Simulation summary

GW (G0W0 from PBEsol) predicts that O3 Sr1 Ti1 in Amm2 (-1% (010) biaxial strain) has a theoretical smallest direct gap of 4.094 eV. In the lab, unstrained O3 Sr1 Ti1 (cubic perovskite) shows a smallest direct gap of 3.75 eV (298 K, Gamma-Gamma). r2SCAN+D3(BJ)-ATM gives Ca1 Cd2 Mg2 S6 Zn1 in Cm a mean electron mass of 0.25 m_e. PBE+U predicts that Gd1 Na5 O4 in Pmmn has a lattice constant a of 7.605 Å, a lattice constant b of 7.949 Å and a lattice constant c of 5.592 Å. r2SCAN predicts that Ag1 Ge1 La3 S7 in P6_3 (-2% (0001) biaxial strain) has a strain normal to the (0001) plane of 2.019 %. HSE06 predicts that Ge1 Si11 in Pmm2 has a theoretical band gap of 1.17 eV. PBE gives Hf3 O8 Zr1 in P-42m (under biaxial strain of -2.25% in the (001) plane, other dimensions fixed) a hole mass (harmonic mean over directions) of 1.255 m_e, an energy relative to the unstrained cell of 21.69 meV/atom and a mean in-plane stress, positive in tension of -14.16 GPa. HSE06 gives O6 Pb2 Ti1 Zr1 in P4/mmm a theoretical band gap of 3.31 eV. rigid-ion Morse (force field) gives Zn4GeSiO8 in I-4 a volume of 11.7 Å³/atom. PBE gives Co2 Ni1 Si2 Ti1 in Pmc2_1 (uniaxially strained by +1.5% along [100]) a density of states within about 0.4 eV of the Fermi level of 0.693 states/eV per atom. r2SCAN predicts that CuInW2O8 in P2 has a mean electron mass of 2.01 m_e. PBE gives Au2 Pd1 Pt1 in P2/m (uniaxially strained by +1.5% along [001]) a longest distance from Pt to its first shell of neighbours of 2.894 Å and a mean transverse strain of -0.531 %. revPBE predicts that cubic BaZrO3 in Pm-3m (-1.2% uniaxial strain along [111]) has a mean electron mass of 0.51 m_e. r2SCAN predicts that rock-salt NaBr has a melting point of 982.6 K. Experimentally, NaBr (Fm-3m) has a melting point of 1020 K (CRC Handbook value). PBEsol gives As2 Fe1 Pd1 Se2 in P2_1 (external pressure of 10 GPa) a longest distance from Fe to its first shell of neighbours of 2.336 Å and a change in volume of -6.152 %. MACE-MPA-0 (machine-learned potential) gives Ga1 In2 O6 Sc1 in R3 a lowest optical phonon at the zone centre (negative if imaginary) of 129.3 cm⁻¹. PBEsol predicts that Cd3SeTe2 in P3m1 has a volume of 32.3 Å³/atom. r2SCAN predicts that ScI2 in Fm-3m has a volume of 33.7 Å³/atom. MEAM (force field) predicts that Co3Mn in Pm-3m (-0.5% biaxial strain in the (001) plane) has a volume of 11.1 Å³/atom. r2SCAN predicts that columbite TiO2 has a lattice constant a of 4.546 Å, a lattice constant b of 5.513 Å, a lattice constant c of 4.894 Å, a density of 4.325 g/cm³ and a mean distance to the nearest neighbour of 1.869 Å. Measurements on it find a = 4.531, b = 5.501, c = 4.906 Å (powder, on the paper's own axes) and a density of 4.329 g/cm³ (TiO2 II (α-PbO2 type)). MACE-MPA-0 (machine-learned potential) predicts that Ca1 Cd1 Hg6 S8 in P-42m has an energy of formation of -0.41 eV/atom. r2SCAN predicts that MnP-type NiSi in Pnma (+2% biaxial strain in the (001) plane, other dimensions held) has a density of states within about 0.2 eV of the Fermi level of 0.244 states/eV per atom, an energy relative to the unstrained cell of 12.66 meV/atom and a mean in-plane stress, positive in tension of 8.063 GPa. rVV10 predicts that CdSn5O6 in Cm has a theoretical smallest direct gap of 1.237 eV. r2SCAN predicts that Al1 Ga1 In1 P3 in P3m1 (under biaxial strain of +3% in the (0001) plane, other dimensions fixed) has an energy relative to the unstrained cell of 22.88 meV/atom and a mean in-plane stress, positive in tension of 5.165 GPa. r2SCAN predicts that Ru1 Si1 in P6_3/mmc has a density of states within about 0.2 eV of the Fermi level of 0.490 states/eV per atom and a mean Fermi velocity of 2.442 10⁵ m/s.